Cu3Au-type Pd3Sn, iridium incorporated on the palladium sublattice, 1/24 substitution
functional: HSE06
remark: doubtful: it includes the strain energy of another functional's geometry
substitutional energy: 1.4 eV

tetragonal Al3 As4 In2 Sb1 (I-4m2), neutral aluminum-on-arsenic antisite (site 1 of 2), calculated in a cell of 30 atoms
functional: HSE06
remark: doubtful: the moment doesn't fit the electron count, so bands are partly filled on this k-mesh
calculated largest gap near E_F: 0.774 eV
calculated gap between the highest occupied and lowest unoccupied levels: 0.000 eV
total magnetization of the cell: 0.750 Bohr magnetons
largest local magnetic moment (spin contribution): 0.048 Bohr magnetons

tetragonal Sn1 Ta1 Ti1 (I4/mmm)
functional: r2SCAN+SOC
calculated energy gap: 0.0 eV

orthorhombic ordered LaGa0.5Al2.5 (Amm2), (010) surface, 13.2 Å thick film
functional: HSE06
remark: doubtful: it includes the strain energy of another functional's geometry
E_surf: 1.2 J m-2

monoclinic C1 Ge3 Sn2 (Cm)
functional: BEEF-vdW
DOS within ~0.4 eV of E_F: 0.073 states/eV per atom

L12 MnPt3
functional: LDA
total magnetic moment per atom: 1.0 μ_B/atom
expt.: net moment 1.01 μB/atom (give or take 0.08, on a bulk sample)

BaGeAs (P-6m2), (11-20) surface, 18.3 Å film
functional: HSE06
remark: doubtful
workfunction: 3.2 eV

CsSrCaO6I (R3)
functional: PBEsol
remark: doubtful: two programs disagree under PBEsol
E_f: -1.8 eV/atom

Al1 Co2 Si1, (110)-oriented slab, ≈8-Å-thick layer, indices in the ordered crystal's lattice basis
functional: HISS
remark: doubtful: a missing or small moment may come from starting with too little spin, or none
DOS within ~0.2 eV of E_F: 0.270 states/eV per atom

triclinic Ca2 Mn2 O2 S1 Se1 (P1)
functional: PBEsol
remark: doubtful: it relaxed to a cell whose proportions differ from the given one's by over 8%
calculated largest gap near E_F: 1.255 eV
calculated gap between the highest occupied and lowest unoccupied levels: 1.255 eV

hexagonal Cu2 Pd1 Sn2 (P-6m2), (11-20) surface, 8.8 Å thick film
functional: r2SCAN
avg. NN distance r_NN: 2.586 angstrom
geometric slab thickness excluding atomic radii: 7.532 angstrom
minimum nearest-neighbour distance: 2.523 angstrom

tetragonal Cu1 Ge1 Hf1 Si1 (P4/nmm)
functional: HSE06
DOS within ~0.2 eV of E_F: 0.254 states/eV per atom

MgNbRuAl (F-43m)
functional: PBEsol
V/N: 15 Å3/atom

tetragonal Au5 Ge1 In1 (P4/mmm), tin incorporated on the indium sublattice, 1/4 substitution
functional: LDA
DOS within ~0.4 eV of E_F: 0.325 states/eV per atom

monoclinic O5 Sc2 Sr2 (C2/m), (110) surface, 7.7 Å thick film
functional: r2SCAN
E_surf: 1.1 J m-2

monoclinic Cd2 Hg1 S3 (Cc), zinc incorporated on the mercury sublattice, 1/6 substitution
functional: GW (G0W0@PBE)
calculated largest gap near E_F: 1.012 eV
calculated gap between the highest occupied and lowest unoccupied levels: 1.012 eV

orthorhombic Co4 Ni1 Pt3 (Immm)
functional: MACE-MPA-0 (machine-learned potential)
modulus of rigidity (Hill average): 104.7 GPa
E_Hill: 272.6 GPa
Voigt-Reuss-Hill Poisson ratio ν_VRH: 0.301
polycrystalline P-wave velocity: 5.105 km/s
polycrystalline transverse sound velocity: 2.723 km/s
θ_D from the mean sound velocity: 385.9 K

tetragonal Au2 Ba1 Ga1 Mg1 (I-4m2), (100) surface, 6.6 Å thick film
functional: HSE06
remark: doubtful: it includes the strain energy of another functional's geometry
E_surf: 0.7 J m-2

cubic Ru1 Sn1 Ti1 V1 (F-43m), (110) surface, 4.4 Å thick film
functional: PBEsol+SOC
workfunction: 4.2 eV

tetragonal Ca1 Nb1 Rh1 (P4/nmm), barium incorporated on the calcium sublattice, 1/8 substitution
functional: PBEsol
DOS within ~0.4 eV of E_F: 0.753 states/eV per atom

orthorhombic Cd1 Sn3 Te4 (Cmmm)
functional: r2SCAN
DOS within ~0.4 eV of E_F: 0.164 states/eV per atom
modulus of rigidity (Hill average): 22.64 GPa
E_Hill: 58.39 GPa
Voigt-Reuss-Hill Poisson ratio ν_VRH: 0.289
polycrystalline P-wave velocity: 3.425 km/s
polycrystalline transverse sound velocity: 1.865 km/s

orthorhombic Pd1 Rb2 S1 Se1 (Imm2), (100) surface, 5.6 Å thick film
functional: r2SCAN+rVV10
calculated energy gap: 0.0 eV

Zr6NbMoC8 (C2/m), neutral Zr vacancy (site 2 of 3), 48-atom cell, from the pure elements
functional: r2SCAN
defect formation energy: 9.1 eV

D019 Ti3Sn (P63/mmc), Pt substituting for Sn, 1 in 6
functional: HSE06
remark: doubtful: it includes the strain energy of another functional's geometry
substitutional energy: -0.5 eV